Li2CN2 in I4/mmm by r2SCAN => mean atomic volume 12 Å³ per atom [measured: volume = 11.78 Å³/atom (diffraction)]
Ba2La6Te5S3 in Imm2 by SevenNet-l3i5 (machine-learned potential) => mean atomic volume 33 Å³ per atom
intermetallic Y5Sn3 in P63/mcm, Sb-for-Sn substitution, 1 in 12 by LDA => mean density of states in a window of roughly ±0.4 eV centred on E_F 0.732 states/eV per atom
barium bismuth oxide BaBi2O4 in C2/m by LDA (remark: doubtful: it includes the strain energy of another functional's geometry) => E_form -1.9 eV atom⁻¹
intermetallic SrMg6In6 in C2/m, neutral Mg vacancy (site 2 of 3), 26-atom cell by r2SCAN+rVV10 => mean density of states in a window of roughly ±0.4 eV centred on E_F 0.396 states/eV per atom
Cd8Se5Te3 in Pm by r2SCAN => unit-cell edge length a 7.267 Å, unit-cell edge length b 4.449 Å, c 15.41 Å
cesium sodium tantalum sulfide CsNa2TaS4 in I-42m by TM (remark: doubtful: it includes the strain energy of another functional's geometry) => E_form -1.2 eV atom⁻¹
ScCoPtGa in F-43m, (110) surface, 4.3 Å film by r2SCAN (remark: doubtful: it includes the strain energy of another functional's geometry) => surface energy 1.5 J m⁻²